DFT results

Crystal; Symmetry; Case; Theory; Remark; Result; experiment
YLa3O6; P3m1; neutral oxygen vacancy (site 2 of 6), 30-atom cell, from the pure elements; MACE-MPA-0 (machine-learned potential); -; formation energy 5.73 eV; -
ZrTiO4; P21; (100) surface, 9.7 Å film; PBE; -; ionization potential 7.01 eV; -
Re4S3Se2Te3; Cm; -; PBE; doubtful: it includes the strain energy of another functional's geometry; formation energy -0.06 eV per atom; -
NiO; R-3m; neutral interstitial oxygen, 28-atom cell; PBEsol; -; largest shift of a host atom 0.705 Å; -
AlGaS3; Cm; -; PBEsol; -; volume 18.9 Å³ per atom; -
Si2CGe; P3m1; neutral hydrogen interstitial, 32-atom cell, from the pure elements; RPBE; doubtful: it includes the strain energy of another functional's geometry; formation energy 0.84 eV; -
CuAuNa4P2; C2/m; neutral phosphorus vacancy, 32-atom cell; PBE; -; "mean outward shift of the defect site's first shell of neighbours 0.023 Å; largest shift of a host atom 0.198 Å"; -
ordered Mg0.5Zn0.5Cl2; P2/m; two-dimensional (2D) nanosheet, 1 layer; RPBE+D3; -; electron affinity 3.13 eV; -
beta-RuP4; P-1; (001) surface, 4.7 Å film; MACE-MPA-0 (machine-learned potential); -; surface energy 1.29 J/m²; -
ordered SnS1.5Se0.5; Cm; two-dimensional (2D) nanosheet, 3 layers; r²SCAN+rVV10; -; cleavage energy 0.28 J/m²; -
Ba3P4; Fdd2; (010) facet, 13.8 Å film; r2SCAN; -; "mean distance to the nearest neighbour 2.649 Å; distance between the film's outermost nuclei 12.12 Å; shortest distance between two atoms 2.220 Å"; -
In6Se5S; P1; neutral lithium interstitial, 36-atom cell, from the pure elements; r²SCAN+D3(BJ)-ATM; doubtful: it includes the strain energy of another functional's geometry; formation energy -0.56 eV; -
Hf2AlRu3; P-3m1; -; PBEsol; -; formation energy -0.77 eV per atom; -
NiCo3Si4; R3; -; PBEsol; -; density of states within about 0.4 eV of the Fermi level 0.345 states/eV per atom; -
InPd2Sb; Pmn21; -; PET-OMat-S (machine-learned potential); -; bulk modulus 91 GPa; -
Li2CuO2; Immm; (010) surface, 3.7 Å film; PBE; -; work function 2.91 eV; -
GeSi2N4; I-42d; neutral silicon vacancy, 28-atom cell; PBE; -; "mean outward shift of the defect site's first shell of neighbours 0.111 Å; largest shift of a host atom 0.159 Å"; -
thortveitite-type In2Ge2O7; C2/m; (110) surface, 5.3 Å film; MACE-MPA-0 (machine-learned potential); -; surface energy 0.79 J/m²; -
Hg2ZnCd9S12; Cm; -; r2SCAN; -; mean electron effective mass 0.14 electron masses; -
ferroelectric LiTaO3; R3c; neutral Li interstitial, 40-atom cell, from the pure elements; r²SCAN+D3(BJ); -; formation energy -0.14 eV; -
Li2HOI; Pnma; (001) facet, 9.7 Å film; PBEsol; -; surface energy 0.22 J/m²; -
Al3Cu; Pm-3m; (111) facet, 6.7 Å film; WC; doubtful: it includes the strain energy of another functional's geometry; surface energy 0.87 J/m²; -
Ta2C; Fd-3m; (001) surface, 4.4 Å film; PBE; -; work function 3.93 eV; -
gamma′-AlCu3; -; (100) facet, 4.2 Å film; EAM (force field); -; surface energy 1.26 J/m²; -
Fe; Fm-3m; neutral interstitial iron, 27-atom cell; PBEsol; doubtful; largest shift of a host atom 0.923 Å; -
SnCu2Au; Cmcm; (001) facet, 8.8 Å film; PBE; doubtful: it includes the strain energy of another functional's geometry; surface energy 0.63 J/m²; -
ordered PtGe0.125Si0.875; Pm; -; r2SCAN; -; density of states within about 0.4 eV of the Fermi level 0.233 states/eV per atom; -
BiSbSe3; -; neutral selenium vacancy (next to 3 Bi and 3 Sb) in a sheet, 35-atom cell; HSEsol; doubtful; electron affinity 4.70 eV; -
GeHfO4; P63mc; -; HSE06@PBE; -; "calculated widest gap near the Fermi level 6.279 eV; calculated gap between filled and empty levels 6.279 eV"; -
HfN; P63/mmc; -; PBEsol; -; volume 11.4 Å³ per atom; HfN (Fm-3m): volume = 11.53 Å³/atom (diffraction)
Bi2SSeTe; R3m; two-dimensional (2D) nanosheet, 1 layer; HSE06@PBE; -; calculated band gap 1.83 eV; -
ordered AlP0.75As0.25; R3m; germanium on the phosphorus site (site 2 of 3), 1 in 12; PBE; doubtful: the moment doesn't fit the electron count, so bands are partly filled on this k-mesh; "calculated widest gap near the Fermi level 0.914 eV; calculated gap between filled and empty levels 0.000 eV"; -